Computed values

B₂AlP₂As in P3m1
functional: PET-MAD-S 1.6 (machine-learned potential)
B0: 111 GPa

ZrSi5N8 in I-4, +1.6% uniaxial strain along [100]
functional: PET-OMAD-S (machine-learned potential)
cell volume per atom: 10.5 Å^3/atom

RuHf in Pm3̄m, lattice parameters set to HfCo values
functional: CHGNet 0.3.0 (machine-learned potential)
B0: 296 GPa

MnCaTe₂ in C2/m
functional: r²SCAN
reciprocal of the direction-averaged inverse hole effective mass: 0.427 m₀
maximum site-projected spin moment: 4.413 Bohr magnetons

ScB₂N₃ in Amm2, lattice parameters set to AlB₂N₃ values
functional: revPBE
theoretical bandgap: 1.14 eV

MgCd2SeTe2 in Cm
functional: RPBE
cell volume per atom: 34.4 Å^3/atom

gallium monophosphide (GaP) in R3̄m, biaxially strained by -2.4% in the (101̄0) plane
functional: GGA-PBE
theoretical bandgap: 0.78 eV
experimental value: unstrained GaP (F-43m): band gap = 2.2 eV

BeAgAs in P6₃/mmc
functional: GGA-PBEsol
remark: doubtful; without LO-TO splitting
highest optical phonon frequency at Γ: 685 1/cm

HfGeTe4 in Cmc21
functional: SevenNet-l3i5 (machine-learned potential)
cell volume per atom: 31.8 Å^3/atom
experimental value: volume = 29.03 Å³/atom (290 K, diffraction)

TiSnEu₂O₆ in P4/mmm
functional: DFT-LDA
magnetic moment: 1.37 Bohr magnetons per atom

ZnCdTe₂ in R3m
functional: GGA-PBE
cell volume per atom: 32.8 Å^3/atom

Cr₂CN in R3̄m, ferromagnetic order
functional: r²SCAN
electronic DOS in a window of about ±0.4 eV centered on the Fermi energy: 0.535 states/eV per atom
spin polarization near EF: 75.56 %
maximum site-projected spin moment: 2.525 Bohr magnetons

TaCu₃As₂I₂ in Cmm2, biaxially strained by -1.5% in the (010) plane
functional: PW91
remark: doubtful
electron effective mass: 1.02 m₀

PbSi₄C₅ in R3m, (0001) plane strained biaxially by +2.4%, remaining dimensions unchanged
functional: GGA-PBE
avg. NN distance rNN: 1.929 angstrom
shortest Si nearest-neighbour distance: 1.854 angstrom
largest Si–ligand distance in the first coordination shell: 1.996 angstrom

SrBiO3 in P21/c, +1.5% biaxial strain in the (001) plane
functional: r²SCAN
largest Bi–ligand distance in the first coordination shell: 2.363 angstrom
strain perpendicular to the (001) plane: -1.064 %

Ti₂HfBa₃O₉ in P4mm, biaxially strained by -1.2% in the (001) plane
functional: SevenNet-l3i5+D3(BJ) (machine-learned potential)
cell volume per atom: 13.4 Å^3/atom